First-principles data

Crystal & Symmetry & System & Functional & Remark & Result & experiment \\
\hline
MgTl₂P₂ & P6₃/mmc & - & AM05 & - & cell volume per atom 24.4 Å³ per atom & - \\
C₁₆H₈N₂ & P1̄ & under 3 GPa & non-SCC DFTB+LJ (tight binding) & - & theoretical minimum direct energy gap 1.946 eV & - \\
MnPd₅Si & P4/mmm & +3.6% biaxial strain in (001), no Poisson relaxation & PBEsol+DMFT & - & largest screened d-shell local moment in the paramagnetic phase 4.223 Bohr magnetons; max. instantaneous d moment 4.292 Bohr magnetons & - \\
ZrMnTe₄ & P3̄m1 & same cell size and shape as TiMnTe₄ & r²SCAN+rVV10 & - & density of electronic states g(E) within roughly 0.2 eV on either side of the Fermi level 0.422 states/eV per atom; spin polarization near the Fermi level 51.39 %; maximum local spin moment 3.533 Bohr magnetons & - \\
ScFeAl2 & Cmcm & spins alternating (001) planes & optPBE-vdW & - & density of electronic states g(E) within roughly 0.4 eV on either side of the Fermi level 0.922 states/eV per atom; maximum local spin moment 0.000 Bohr magnetons & - \\
Ti₂Ta₅ & R3̄m & same cell size and shape as Ti₂Mo₅ & DFT (LDA) & - & density of electronic states g(E) within roughly 0.2 eV on either side of the Fermi level 1.497 states/eV per atom & - \\
La₄Ge₂SSe & Imma & Imma atomic arrangement with 62% mixed pairs & MACE-MPA-0 (machine-learned potential) & - & incompressibility 61 GPa & - \\
Cs₂CeCl₆ & Fm3̄m & - & DFT (r2SCAN) & without LO-TO splitting & ω_max(Γ) 287 1/cm & - \\
Ti₂S & P6₃/mmc & - & r²SCAN+SOC & - & density of electronic states g(E) within roughly 0.2 eV on either side of the Fermi level 0.691 states/eV per atom & - \\
C₄H₅N₃O₂ & P1 & under 6 GPa & HSE06+D3 & doubtful & m_e* 2.15 m_e & - \\
PbZn₄S₃Te₂ & I4/mmm & - & WC & - & theoretical electronic band gap 0.00 eV & - \\
CdIn₂SnAs₃P & Cc & - & DFT (r2SCAN) & - & E_form -0.27 eV per atom & - \\
MgLaPtIn₃ & Pmma & - & vdW-DF-C09 & doubtful: it includes the strain energy of another functional's geometry & E_form -0.59 eV per atom & - \\
LiNaAl2Se4 & I-42m & - & DFT-PBEsol & - & minimum optical phonon frequency ω_min at the Γ point (imaginary modes negative) 68.50 1/cm; average ε_∞ 4.869; direction-averaged n(0) 2.207 & - \\
GeS₂ & I4̄2d & -1% isotropic strain within the (100) plane & MACE-MPA-0 (machine-learned potential) & - & cell volume per atom 25.0 Å³ per atom & unstrained GeS2 (I-42d): volume = 22.88 Å³/atom (diffraction) \\
cubic CsPbCl₃ & Pm3̄m & -2% isotropic strain within the (001) plane & DFT-PBEsol & - & minimum optical phonon frequency ω_min at the Γ point (imaginary modes negative) -27.14 1/cm & - \\